PET-OMat-S (machine-learned potential) run on Al2PSb in P-4m2, +1% uniaxial strain along [100] finished: volume = 25.3 Å³/atom
DFT-LDA run on TaRhCo2 in P4/mmm finished: energy of formation = -0.41 eV/atom
PET-OMat-S (machine-learned potential) run on HfWC in P3m1 finished: energy of formation = -0.45 eV/atom
WC run on BGeLiO4 in I-4, +1.6% (001) biaxial strain finished: mean electron mass = 0.58 m_e
GGA-PBEsol run on fcc aluminium, uniaxial strain ε = +2% along [001] finished: resistivity from phonons at 300 K (in the basal plane) = 2.451 μΩ cm, resistivity from phonons at 300 K (along c) = 2.389 μΩ cm, electron-phonon coupling constant λ = 0.427, electrons' mean free path at 300 K = 22.16 nm; vs measured: unstrained Al (Fm-3m): resistivity = 2.655 μΩ cm (293 K, 99.96% pure), resistivity = 2.655 μΩ cm (293 K, 99.99+% pure), electron–phonon coupling constant = 0.38 (by McMillan's formula)
PET-OMAD-S (machine-learned potential) run on Al2AuCu in P2/m finished: shear modulus (Hill average) = 49.67 GPa, Young's modulus (Hill average) = 131.0 GPa, Poisson's ratio (Hill average) = 0.319, longitudinal speed of sound in a polycrystal = 4.595 km/s, transverse speed of sound in a polycrystal = 2.371 km/s, elastic Debye temperature = 322.1 K
Stillinger-Weber (force field) run on zinc-blende cadmium(II) selenide, +0.8% (001) biaxial strain finished: energy relative to the unstrained cell = 1.020 meV/atom, mean in-plane stress, positive in tension = 0.730 GPa
SevenNet-0 (machine-learned potential) run on rock-salt SrS in Fm-3m finished: volume = 27.9 Å³/atom; vs measured: volume = 27.14 Å³/atom (diffraction)